DFT results

tetragonal GeSi2 in I-4m2, under uniaxial strain of -1% in the [001] direction by Tersoff (force field) -> volume 21 Å³ per atom
orthorhombic ordered NiGe0.5Si0.5 in Pmc2_1, (010)-plane biaxial strain: +1% by DFT (PBEsol) -> volume 13 Å³ per atom
orthorhombic K2Se3 in Pnma by PET-OMAD-S (machine-learned potential) -> volume 29 Å³ per atom [measured: K2Se3 (Cmc21): volume = 30.89 Å³/atom (diffraction)]
Rb3TiF7 in P4/mbm by DFT (PBE) -> volume 19 Å³ per atom [measured: volume = 18.28 Å³/atom (diffraction)]
tetragonal In3SbS4 in I-42m by DFT (PBEsol) -> volume 29 Å³ per atom
tetragonal Ca2Ir2O5 in P4/mmm by DFT (PBEsol) -> volume 13 Å³ per atom
trigonal GaYBN3 in P3m1 by DFT (PBE) -> volume 12 Å³ per atom
NaCl-type TmSb by r2SCAN meta-GGA -> volume 30 Å³ per atom [measured: volume = 28.14 Å³/atom (diffraction)]
cubic PtIn2 in Fm-3m by DFT (PBEsol) -> volume 22 Å³ per atom [measured: volume = 21.48 Å³/atom (diffraction)]
trigonal K4PtPdC4 in P-3m1 by DFT (PBEsol) -> volume 23 Å³ per atom
rhombohedral LiBSe2 in R3m by MACE-MPA-0 (machine-learned potential) -> volume 19 Å³ per atom
orthorhombic Cd2ZnTe3 in Imm2 by bond-order (force field) -> volume 32 Å³ per atom
trigonal CdHg3Zn2O6 in P3m1, at a pressure of 9 GPa by DFT (PBEsol) -> volume 14 Å³ per atom
orthorhombic HfZr2RuN2 in Amm2 by SevenNet-l3i5 (machine-learned potential) -> volume 15 Å³ per atom
β-Ag2Te by SevenNet-0 (machine-learned potential) -> volume 24 Å³ per atom [measured: volume = 22.56 Å³/atom (297 K, diffraction)]
Mn6AgZnN2 in P4/mmm, +1% uniaxial strain along [110] by SevenNet-0 (machine-learned potential) -> volume 12 Å³ per atom